Calculated properties

According to DFT-PBEsol, CuAu-ordered Ga2PAs in #115 has a G_VRH of 45.91 GPa, an E_Hill of 115.3 GPa, an elastic constant C11 of 148.3 GPa, an elastic constant C12 of 30.52 GPa, an elastic constant C13 of 57.18 GPa and an elastic constant C33 of 121.3 GPa.
At the DFT-PBEsol level, cubic lithium bismuthide shows a G_VRH of 23.02 GPa, an E_Hill of 55.12 GPa, an elastic constant C11 of 41.80 GPa, an elastic constant C12 of 24.58 GPa and an elastic constant C44 of 43.37 GPa.
At the RPBE+D3 level, S in P3121 (remark: doubtful: it relaxed to a cell whose proportions differ from the given one's by over 8%) shows a G_VRH of 7.93 GPa, an E_Hill of 19.82 GPa, an elastic constant C11 of 11.62 GPa, an elastic constant C12 of 3.57 GPa and an elastic constant C13 of 6.73 GPa. Experiment gives S (Fddd) a Young's modulus of 19.4 GPa. Experiment gives S (amorphous, glassy) a shear modulus of 2.1 GPa (273 K).
According to rigid-ion Morse (force field), cubic SnSiO4 in #216 has a G_VRH of 23.35 GPa, an E_Hill of 64.88 GPa, an elastic constant C11 of 113.3 GPa, an elastic constant C12 of 89.60 GPa and an elastic constant C44 of 36.68 GPa.
At the SevenNet-0 (machine-learned potential) level, MnGeN2 in P3m1 (remark: not the ground state) shows a G_VRH of 42.18 GPa, an E_Hill of 109.0 GPa, an elastic constant C11 of 123.8 GPa, an elastic constant C12 of 40.84 GPa, an elastic constant C13 of 66.18 GPa and an elastic constant C33 of 248.6 GPa.
At the DFT-PBE level, rhombohedral KSbS2 in #166 (lattice parameters set to KYS2 values) shows a G_VRH of 25.02 GPa, an E_Hill of 62.89 GPa, an elastic constant C11 of 81.65 GPa, an elastic constant C12 of 22.50 GPa and an elastic constant C13 of 27.71 GPa.
According to Stillinger-Weber (force field), rhombohedral Hg2Cd3S4Se in #160 has a G_VRH of 31.91 GPa, an E_Hill of 81.50 GPa, an elastic constant C11 of 105.9 GPa, an elastic constant C12 of 39.39 GPa, an elastic constant C13 of 36.65 GPa and an elastic constant C33 of 111.7 GPa.
According to PET-MAD-S 1.6 (machine-learned potential), tetragonal LaYSb2 in #123 has a G_VRH of 31.22 GPa, an E_Hill of 79.00 GPa, an elastic constant C11 of 96.15 GPa, an elastic constant C12 of 53.78 GPa, an elastic constant C13 of 18.14 GPa and an elastic constant C33 of 132.7 GPa.
At the PET-OMat-S (machine-learned potential) level, rhombohedral InBP2 in #160 shows a G_VRH of 44.11 GPa, an E_Hill of 112.5 GPa, an elastic constant C11 of 117.3 GPa, an elastic constant C12 of 41.50 GPa, an elastic constant C13 of 66.96 GPa and an elastic constant C33 of 209.5 GPa.
At the PET-MAD-S 1.6 (machine-learned potential) level, trigonal InGaNAs in #156 shows a G_VRH of 21.44 GPa, an E_Hill of 58.87 GPa, an elastic constant C11 of 88.42 GPa, an elastic constant C12 of 53.63 GPa, an elastic constant C13 of 73.56 GPa and an elastic constant C33 of 171.4 GPa.
At the DFT-PBE level, GeSnSSe in P4/mmm shows a G_VRH of 32.45 GPa, an E_Hill of 81.33 GPa, an elastic constant C11 of 93.13 GPa, an elastic constant C12 of 56.49 GPa, an elastic constant C13 of 12.78 GPa and an elastic constant C33 of 144.1 GPa.
According to PET-OMAD-S (machine-learned potential), trigonal In2GaP3 in #156 has a G_VRH of 33.59 GPa, an E_Hill of 86.60 GPa, an elastic constant C11 of 118.0 GPa, an elastic constant C12 of 45.01 GPa, an elastic constant C13 of 38.96 GPa and an elastic constant C33 of 133.9 GPa.
At the MACE-MPA-0+D3(BJ) (machine-learned potential) level, InGa5P6 in Cm shows a G_VRH of 39.67 GPa and an E_Hill of 102.8 GPa.
According to PW91, MgTe in F-43m has a G_VRH of 13.00 GPa, an E_Hill of 34.73 GPa, an elastic constant C44 of 17.68 GPa, a transverse wave speed cT in a polycrystalline solid of 1.896 km s⁻¹ and a Debye temperature derived from elastic moduli of 193.9 K.
At the PET-OMat-S (machine-learned potential) level, rhombohedral Co3NiAl4 in #146 shows a G_VRH of 68.54 GPa, an E_Hill of 179.3 GPa, an elastic constant C11 of 241.3 GPa, an elastic constant C12 of 112.7 GPa, an elastic constant C13 of 110.9 GPa and an elastic constant C33 of 249.8 GPa.
At the EAM (force field) level, FeCo7 in Fmmm shows a G_VRH of 55.43 GPa and an E_Hill of 150.0 GPa.
According to EAM (force field), orthorhombic W2Co2CuAl3 in #47 (remark: doubtful: it relaxed to a cell whose proportions differ from the given one's by over 8%) has a G_VRH of 38.52 GPa, an E_Hill of 106.1 GPa, a VRH Poisson's ratio of 0.377, a polycrystalline longitudinal sound velocity of 4.678 km s⁻¹, a transverse wave speed cT in a polycrystalline solid of 2.079 km s⁻¹ and a Debye temperature derived from elastic moduli of 285.3 K.
At the PET-MAD-S 1.6 (machine-learned potential) level, cubic barium bromide in #225 (lattice parameters set to BaCl2 values) shows a G_VRH of 11.43 GPa, an E_Hill of 31.92 GPa, an elastic constant C11 of 75.08 GPa, an elastic constant C12 of 39.34 GPa, an elastic constant C44 of 8.41 GPa and a VRH Poisson's ratio of 0.396.
According to MACE-MPA-0 (machine-learned potential), orthorhombic MnPdCoNi5 in #25 has a G_VRH of 91.24 GPa, an E_Hill of 234.4 GPa, a VRH Poisson's ratio of 0.285, a polycrystalline longitudinal sound velocity of 5.792 km s⁻¹, a transverse wave speed cT in a polycrystalline solid of 3.178 km s⁻¹ and a Debye temperature derived from elastic moduli of 463.2 K.
At the DFT-r2SCAN level, CdIn2S4 in I-4 shows a G_VRH of 16.16 GPa, an E_Hill of 41.55 GPa, an elastic constant C11 of 42.37 GPa, an elastic constant C12 of 25.79 GPa and an elastic constant C13 of 27.02 GPa.
According to MACE-MPA-0 (machine-learned potential), rhombohedral NiAl5 in #167 has a G_VRH of 20.42 GPa, an E_Hill of 57.21 GPa, an elastic constant C11 of 135.7 GPa, an elastic constant C12 of 83.73 GPa, an elastic constant C13 of 80.67 GPa and an elastic constant C33 of 110.6 GPa.
According to MACE-MPA-0 (machine-learned potential), orthorhombic TaNbSe5 in #74 has a G_VRH of 22.98 GPa and an E_Hill of 59.42 GPa.
According to PET-OMat-S (machine-learned potential), trigonal ZrTaNb4N6 in #156 has a G_VRH of 89.43 GPa, an E_Hill of 240.7 GPa, an elastic constant C11 of 360.7 GPa, an elastic constant C12 of 188.0 GPa, an elastic constant C13 of 225.9 GPa and an elastic constant C33 of 343.7 GPa.
According to GFN1-xTB (tight binding), diamond cubic tin has a G_VRH of 17.92 GPa, an E_Hill of 48.81 GPa, an elastic constant C11 of 74.50 GPa, an elastic constant C12 of 50.93 GPa, an elastic constant C44 of 23.74 GPa and a VRH Poisson's ratio of 0.362. Experimentally, it has a C11 of 69 GPa (semiconducting form), a C12 of 29.3 GPa (semiconducting form) and a C44 of 36.2 GPa (inelastic neutron scattering). Experimentally, Sn (I41/amd) has a shear modulus of 17.2 GPa and a Young's modulus of 45 GPa (293 K). Experimentally, Sn (tetragonal, I41/amd) has a Poisson's ratio of 0.33 (298 K).